DFT results

## C4H6N4O3S2 (space group P-1), -1.5% biaxial strain parallel to (100), zero out-of-plane strain
DD-r²SCANH results
calculated smallest direct gap: 6.128 eV

## SeOH2 (space group Pca21)
RS-DDH results
calculated smallest direct gap: 4.241 eV

## CdHgZn4Se6 (space group P3m1)
evGW0@r²SCAN results
calculated smallest direct gap: 1.228 eV

## Be4CdSe5 (space group P3m1)
HSE06 results
calculated smallest direct gap: 1.820 eV
hole mass (harmonic mean over directions): 0.560 m_e

## Rb2KCu3P2 (space group R-3m)
HSE12 results
calculated smallest direct gap: 2.367 eV
median energy of the optical transitions: 4.837 eV

## orthorhombic-I ZrO2 (space group Pbca), +0.8% biaxial strain in the (001) plane
evGW0@PBEsol results
calculated smallest direct gap: 5.631 eV
experiment: unstrained ZrO2 (monoclinic, P21/c): smallest direct gap = 5.3 eV (electron energy loss spectroscopy)

## Lu2SeO5 (space group Aem2), fixed Bi2SeO5 cell
r²SCAN+rVV10 results
calculated smallest direct gap: 4.421 eV

## Li2TiF6 (space group P42/mnm), +2.4% biaxial strain in the (100) plane, other dimensions held
HSE12 results
calculated smallest direct gap: 7.334 eV

## C7H3ClN2O2 (space group P-1), +0.8% uniaxial strain parallel to [010]
DD-RSH-CAM results
calculated smallest direct gap: 5.800 eV

## Ba2ScTaO6 (space group Pmm2)
PBE0 results
calculated smallest direct gap: 3.392 eV
experiment: Ba2ScTaO6 (Fm-3m): band gap = 4.66 eV (powder, diffuse reflectance)

## C4H7I2NTe2 (space group Cc)
DD-r²SCANH+SOC results
calculated smallest direct gap: 2.967 eV

## Ba4CaTe5 (space group R-3m)
PBEsol results
calculated smallest direct gap: 1.854 eV

## POBr3 (space group Aem2)
MS1 results
calculated smallest direct gap: 3.711 eV

## C12Cl8N4S2 (space group C2/m), at 1 GPa
HSE06+D3 results
calculated smallest direct gap: 1.041 eV

## ilmenite-type magnesium titanate, -1.5% uniaxial strain parallel to [0001]
B3PW91 results
calculated smallest direct gap: 5.628 eV
experiment: unstrained MgTiO3 (geikielite, R-3): band gap = 3.7 eV

## InSiGe2C3N (space group Pm)
HISS+SOC results
calculated smallest direct gap: 4.215 eV
hole mass (harmonic mean over directions): 0.503 m_e
shear modulus (Hill average): 145.7 GPa
Young's modulus (Hill average): 353.0 GPa
Poisson's ratio (Hill average): 0.212
Vickers hardness (empirical estimate): 21.99 GPa

## HfS2Br2 (space group C2/m)
HSE06+D3 results
calculated smallest direct gap: 2.631 eV

## WMoSSe3 (space group P21/m)
HSE06@PBE results
calculated smallest direct gap: 1.707 eV

## Mg3In2O6 (space group R3m)
r²SCAN+rVV10 results
calculated smallest direct gap: 2.138 eV

## Cd5Hg2STe6 (space group Cm), +2.4% biaxial strain parallel to (001), zero out-of-plane strain
PBEsol results
remark: doubtful: the gap is so narrow that the bands may be crossed or inverted
calculated smallest direct gap: 0.118 eV

## SnPt4S3Se7 (space group P3m1)
r²SCAN+D3(BJ) results
calculated smallest direct gap: 0.761 eV

## Al3B3N3SbP2 (space group P31m), biaxially strained by +0.75% in the (0001) plane
GW (G0W0 from HSE06) results
calculated smallest direct gap: 1.752 eV
median energy of the optical transitions: 6.931 eV

## Pb2Hg2SSe3 (space group P3m1)
MVS results
calculated smallest direct gap: 1.381 eV

## Sc2Se3 (space group Fddd), +1.5% uniaxial strain along [001]
LDA results
calculated smallest direct gap: 0.494 eV
experiment: unstrained Sc2Se3 (Fddd): band gap = 2.13 eV

## Cs3BiO4 (space group Imm2)
HSE06 results
calculated smallest direct gap: 3.717 eV

## BiSbTe3, 2D sheet
HSE06@PBE results
calculated smallest direct gap: 1.417 eV

## C6H5I2N (space group P212121)
r²SCAN+D3(BJ) results
calculated smallest direct gap: 3.029 eV

## Hg2Cd4S3Se3 (space group P3m1), +1.6% biaxial strain parallel to (0001), zero out-of-plane strain
B3LYP results
calculated smallest direct gap: 1.183 eV

## Ba2CdS3 (space group P-3m1)
PBEsol results
calculated smallest direct gap: 1.995 eV

## Pb2CdSn2S5 (space group R-3m), +1% biaxial strain in the (0001) plane
mBEEF results
calculated smallest direct gap: 0.638 eV

## tetragonal CHN, at a pressure of 1 GPa
HSE06+D3 results
calculated smallest direct gap: 8.476 eV

## SnPt3S8 (space group C2/m), fixed SnPt3Se8 cell
HSE06 results
calculated smallest direct gap: 1.939 eV